First-principles data

ScGaN2 (Amm2) | DFT-PBEsol | calculated E_g^dir 0.776 eV
Sr2CaPd3Si6 (C2/m, No. 12) | SevenNet-0 (machine-learned potential) (remark: without LO-TO splitting) | highest optical phonon frequency at Γ 322 cm-1
L-antimony(III) oxyfluoride | DFT-HSE06 | calculated E_g^dir 4.133 eV
Ca4LaYSe6 (C2/m, No. 12) | PET-OMAD-S (machine-learned potential) | arithmetic mean of the Voigt and Reuss shear moduli 29.44 GPa | Young's modulus E in the Hill approximation 74.98 GPa | highest Gamma-point phonon wavenumber of the calculated cell 237.5 cm-1 | ΔE_mix vs. P-3m1 Ca2LaSe3 and P-3m1 Ca2YSe3 5.006 meV per atom | Poisson's ratio ν_H in the Hill approximation 0.273 | polycrystalline longitudinal sound velocity 4.459 km s⁻¹
AlBN2 (R3m), at 1.5 GPa | DFT-r2SCAN | (V − V_0)/V_0 -0.573 %
YInSiGeO7 (P1, No. 1) | DFT-PBEsol | polycrystalline longitudinal sound velocity 6.382 km s⁻¹ | v_t (polycrystal) 3.198 km s⁻¹ | θ_D from elastic constants 455.2 K
Mg3CdRh4Ge2 (Cm, No. 8) | PET-OMat-S (machine-learned potential) | heat of formation -0.5 eV/atom
La2RuGaSb (P4/mmm, No. 123) | MACE-MPA-0 (machine-learned potential) | bulk modulus 62 GPa
CaSn4 (I4/mmm, No. 139) | DFT-r2SCAN | average volume per atom 30 Å³/atom
indium antimonide-I, +3% biaxial strain parallel to (001) | PET-OMAD-S+D3(BJ) (machine-learned potential) | average volume per atom 34 Å³/atom [experiment: unstrained InSb (F-43m): volume 33.98 Å³/atom (diffraction)]
Sn2Si3 (R3m), on the lattice of Ge2Si3 | DFT-PBEsol | density of states within about 0.2 eV of the Fermi energy 0.107 states/eV per atom
LuSbI6 (C2, No. 5), +1% biaxial strain parallel to (001) | rVV10 (remark: without LO-TO splitting) | highest optical phonon frequency at Γ 150 cm-1
Li6PO5I (F-43m, No. 216) | HSE06+BSE | E_b^exc of the direct-exciton ground state 0.723 eV | lowest dipole-allowed exciton energy 6.230 eV | n_BSE(589 nm) 1.856
IrPt2Al2 (P-3m1), at 5 GPa | DFT-r2SCAN | length of lattice vector a 4.076 Å | c lattice constant 5.129 Å | density ρ 14.32 g/cm^3 | mean nearest-neighbour distance 2.497 Å | d_min(Al–first shell) 2.491 Å | maximum distance from Al to its first-shell neighbors 2.974 Å
yttrium fluorosulfide (YSF) (P-6m2, No. 187) | DFT-r2SCAN | highest Gamma-point phonon wavenumber of the calculated cell 393.4 cm-1
trirutile-type magnesium tantalate, [110] axis strained uniaxially by -1.6% | DFT-HSE06 | ⟨ε_⊥⟩ 0.225 %